Calculated properties

Nb3In in Pm-3n, Ti substituting for Nb, 1 in 24 by BLYP (remark: doubtful: it includes the strain energy of another functional's geometry) => substitution energy -0.27 eV
FeCs2F4 in No. 139 by r2SCAN (remark: doubtful) => harmonic average of the effective mass of holes over crystal directions 4.614 mₑ
Mg4RbSb3 in No. 123, neutral vacancy on the antimony sublattice (V_{Sb}) (4-fold site), 32-atom supercell by TASK => calculated energy gap between occupied and unoccupied states 0.000 eV
Sc4PdNi3 in R-3m, (10-10) surface, 3.9 Å film by r2SCAN+rVV10 (remark: doubtful: it includes the strain energy of another functional's geometry) => surface energy 1.74 J m⁻²
MoNbHf2C4 (11-20) in No. 160, slab thickness = 4.8 Å by PBEsol => vacuum work function 3.92 eV
calcium fluoride (CaF2) in No. 225 by r2SCAN+D4 => atomic volume 13.3 Å3/atom; vs observed: volume 13.58 Å³/atom (diffraction)
TiRb2Cl4Br2 (100) in No. 139, slab thickness = 14.3 Å by LDA => IP 6.72 eV
AlPt3Y2Ge4 in No. 115 by r2SCAN => unit-cell parameter a 4.052 Å, length of lattice vector c 11.14 Å
LaYO2, (11-20) film, about 13 Å thick (on the ordered crystal's own axes), with Lu for the outermost La by HSE06 => vacuum work function 2.42 eV
AlPdMg2 (11-20) in No. 194, slab thickness = 10.9 Å by r2SCAN+D3(BJ)-ATM => vacuum work function 4.24 eV
Ir4Sc2Mg2B (101) in No. 139, slab thickness = 4.7 Å by PBEsol => surface energy 1.73 J m⁻²
ZnPd2Ni4Mo in No. 115 by BEEF-vdW => atomic volume 13.1 Å3/atom
MoZrTi2Te8 in No. 10, 2D sheet, 2-layer by r2SCAN (remark: not the ground state) => vacuum work function 5.02 eV
Al2In2N3P in No. 6, neutral indium-on-phosphorus antisite (In_{P}) (next to 2 Al and 2 In), 32-atom cell, μ_i = μ_i(pure element) by HSE06 (remark: doubtful: it includes the strain energy of another functional's geometry) => E_form 2.75 eV
terbium cobaltite (TbCoO3) in No. 62, (100) surface plane, slab thickness = 5.5 Å by PBEsol => mean nearest-neighbour (NN) spacing 1.924 Å, separation of the film's two opposite outermost atomic planes 4.663 Å, minimum interatomic distance 1.841 Å
NbPt5Pd2 in I4/mmm, neutral Pt vacancy (next to 4 Nb and 8 Pt), 32-atom cell by OFR2 => mean density of states in a window of roughly ±0.4 eV centred on E_F 0.780 states/eV per atom